Computed values

beta1-trinickel silicide, +2% equibiaxial strain in (110), other strain components zero | MS-PBEl | density of electronic states g(E) within roughly 0.2 eV on either side of the Fermi level 0.584 states/eV per atom | Fermi-surface average of vF 1.573 10⁵ m/s | E(ε) − E(0) 14.21 meV/atom | average in-plane stress (tensile positive) 10.29 GPa
lithium nitride [P6/mmm, no. 191], (0001)-plane biaxial strain: +2% | r²SCAN+D4 (remark: without LO-TO splitting) | ω_max(Γ) 699 cm^-1
Ba2CdO3 [Pnma] | MACE-MPA-0 (machine-learned potential) | ΔEf -2.16 eV/atom
TlFeF6 [R-3, no. 148] | PBEsol+SOC | magnetization M 0.62 Bohr magnetons per atom
ZrMo3S8 [Imm2] | r²SCAN+D3(BJ) | ΔEf -1.11 eV/atom
sodium hydrogen selenide [P2_1/m, no. 11] | LAK | mean atomic volume 19.5 Å³ per atom
Nb8Au [I4/mmm, no. 139] | PET-OMAD-S (machine-learned potential) | mean atomic volume 17.5 Å³ per atom
Mg2HgCdSe4 [P31m] | MS0 | electron effective mass m* 0.12 mₑ
BaSrFe4O8 [P-31m] | r2SCAN (remark: not the ground state) | mean atomic volume 15.1 Å³ per atom; vs expt.: volume 14.88 Å³/atom (diffraction)
Cs2GeClBr3 [Immm, no. 71], (001)-plane biaxial strain: -2% | vdW-DF-C09 | hole effective mass mh* harmonically averaged over directions 0.169 mₑ
TiMoRu2 [P4/mmm, no. 123], (100)-plane biaxial strain: -0.8% | TPSS | calculated bandgap energy 0.00 eV
PtCoAl [P6_3/mmc, no. 194] | EAM (force field) | GH 22.02 GPa | Young's modulus (Voigt–Reuss–Hill average) 62.93 GPa | structural energy difference relative to the C2/m form 125.2 meV/atom | isotropic Poisson ratio (VRH) 0.429 | isotropic aggregate VP 3.914 km/s | polycrystalline transverse sound velocity 1.379 km/s
LuInCr2O8 [P-3m1, no. 164] | PBEsol | lowest zone-centre optic mode frequency (negative when imaginary) -27.80 cm^-1 | average ε∞ 4.640 | directionally averaged long-wavelength refractive index 2.154
CBrN [Pmmn, no. 59], (010)-plane biaxial strain: +1.6% | rVV10 | E(ε) − E(0) 1.427 meV/atom | average in-plane stress (tensile positive) 0.626 GPa
Ag5SbS4 [C2/m, no. 12], uniaxial strain ∥ [100]: +2%, transverse dimensions constant | SOGGA | E(ε) − E(0) 2.930 meV/atom | σ_uniaxial (tensile > 0) 2.503 GPa
MnCo3Al2 [P-3m1, no. 164], +3% [0001] uniaxial strain | PBEsol | magnetization M 0.69 Bohr magnetons per atom
HfGaS2 [R-3m] | PBEsol | calculated bandgap energy 0.00 eV
BaZrP2 [P4/nmm, no. 129] | PBEsol | ΔEf -1.14 eV/atom
Ne [Fm-3m] | r2SCAN | electron effective mass m* 0.77 mₑ; vs expt.: Ne (solid, Fm-3m): electron mass 0.5 m_e (from Wannier series of methyl iodide impurity, impurity absorption spectra)
Ni2AuTe6 [P-31m] | HSE06 | lowest zone-centre optic mode frequency (negative when imaginary) -41.98 cm^-1
LaNi2Sb2 [I4/mmm] | BEEF-vdW | density of electronic states g(E) within roughly 0.2 eV on either side of the Fermi level 0.438 states/eV per atom
γ-lithium phosphate | PBEsol | calculated minimum direct band gap 5.854 eV; vs expt.: optical gap 8.37 eV (single crystal, 78 K, optical absorption edge at K = 100 cm-1)
niobium pentaiodide [P-1, no. 2], at a pressure of 4 GPa | HSE12 | calculated minimum direct band gap 1.236 eV
AuAlBrI3 [P1, no. 1] | LDA | electron effective mass m* 0.29 mₑ